Simulation summary

Calculations on Y2NiAs2 [P63/mmc] with GGA-PBEsol yield a volume of 20 Å^3/atom.
With GGA-PBEsol, we obtain for AuCu4Mg4 [I4/mmm] a volume of 15 Å^3/atom.
Calculations on Li3Ag2Cu [Amm2] with HISS yield a volume of 16 Å^3/atom.
Calculations on Ca3Al2O6 (C3A) [I4/mmm] with HSE yield a volume of 11 Å^3/atom. Experimentally, Ca3Al2O6 (Pm-3m) has a volume of 13.43 Å³/atom (diffraction).